First-principles data

1. In1 La2 Ni1 Sb4 (No. 115): PBEsol volume per atom 25.2 Å3/atom
2. NbTiN2 (P3m1): r2SCAN electronic density of states near the Fermi level (within about 0.2 eV) 0.653 states/eV per atom, average electron speed at the Fermi level 3.030 10⁵ m/s
3. La5 O9 Sc1 (No. 156): PBEsol average electron effective mass 1.38 m₀
4. As2 Be1 Ge1 (No. 160): PBE+D3 DOS at the Fermi level 0.047 states/eV per atom
5. Hf3 S4 Se2 (No. 164), +2.25% [0001]/[1-100] shear strain: PBE+D3(BJ) ⟨dNN⟩ 2.582 angstrom, shortest Se–neighbor distance in the first coordination shell 2.651 angstrom, largest Se–ligand distance in the first coordination shell 2.654 angstrom
6. Ag1 K2 S4 Ta1 (No. 70): PBE hole eff. mass (directional harmonic avg.) 1.476 m₀
7. ZrMoS5 (Pm), at 4 GPa: GFN1-xTB (tight binding) volume per atom 21.5 Å3/atom
8. As2 Co1 Mn1 V2 (No. 160): PBE E_form -0.42 eV per atom
9. pyrite-type NiAs2 (No. 205): SevenNet-0 (machine-learned potential) polycrystalline longitudinal sound velocity 4.500 km s⁻¹, shear sound speed (polycrystalline) 1.810 km s⁻¹, Debye temperature derived from elastic moduli 241.3 K
10. δ′-NbN (P63/mmc): SevenNet-0 (machine-learned potential) B0 300 GPa [expt.: NbN (hexagonal epsilon, P63/mmc): bulk modulus 373 GPa (ceramic, 300 K, ultrasonic measurements)]
11. NbWAl6 (P4/mmm), at 8 GPa: r2SCAN+SOC calculated electronic band gap 0.00 eV
12. ordered Mg0.25Cd0.25Zn0.5O (No. 160), +0.75% equibiaxial strain in (0001): PBE lattice parameter along the a axis 3.364 angstrom, unit cell dimension c 33.13 angstrom, mass per unit volume 5.085 g/cm3, ⟨dNN⟩ 2.017 angstrom, shortest Mg–neighbor distance in the first coordination shell 1.968 angstrom, largest Mg–ligand distance in the first coordination shell 2.031 angstrom
13. F1 In2 Sb1 (No. 129): SevenNet-l3i5 (machine-learned potential) lowest Γ-point phonon frequency excluding acoustic modes (imaginary reported as negative) -51.20 cm^-1
14. low cristobalite (SiO2), +1.2% [100] uniaxial strain: PBEsol unit cell dimension c 7.058 angstrom, mass per unit volume 2.194 g/cm3, ⟨dNN⟩ 1.619 angstrom, shortest Si–neighbor distance in the first coordination shell 1.619 angstrom, largest Si–ligand distance in the first coordination shell 1.620 angstrom, ⟨ε⊥⟩ 0.169 % [expt.: unstrained SiO2 (low cristobalite, P41212): a = 4.973, c = 6.927 Å (from used silica brick, X-ray diffraction), density 2.3 g/cm³ (296 K)]
15. antiperovskite Mn3PdN (Pm-3m): PBEsol (remark: not the ground state) lattice parameter along the a axis 3.855 angstrom, mass per unit volume 8.267 g/cm3, ⟨dNN⟩ 2.087 angstrom [expt.: a = 3.979 Å (diffraction)]
16. C1 Mo1 N1 Ru1 (No. 187), at 6 GPa: PBEsol electronic density of states near the Fermi level (within about 0.2 eV) 0.667 states/eV per atom